Computed values

| Crystal | Space group | expt. | Theory | Incompressibility [GPa] |
|---|---|---|---|---|
| zinc-blende beryllium telluride | - | bulk modulus = 66.8 GPa (zinc blende (B3), powder, 300 K) | r2SCAN+rVV10 | 61 |
| Ca3ScTiO6 | R-3c, No. 167 | - | DFT-r2SCAN | 123 |
| Pt2CoGa | I4/mmm, No. 139 | - | DFT-r2SCAN | 213 |
| Mn3GeN | Cmcm, No. 63 | - | DFT-r2SCAN | 80 |
| Fe2NF3 | P21/c | - | r2SCAN+U | 64 |
| Sc2Ti3IrO12 | P321, No. 150 | - | r2SCAN+U | 187 |
| Ag2CdGeTe4 | I-4, No. 82 | - | r2SCAN+rVV10 | 46 |
| Na9Ni7Al12O36 | C2/m | - | DFT-r2SCAN | 96 |
| TiW3 | Fm-3m, No. 225 | - | DFT-r2SCAN | 262 |
| Cd6BeCoCr16S32 | P3m1, No. 156 | - | DFT-r2SCAN | 88 |
| Mg2MnVO4 | P2/m, No. 10 | - | r2SCAN+U | 169 |
| ordered Sr0.5Ca3.5V3O7 | R-3, No. 148 | - | r2SCAN+U | 137 |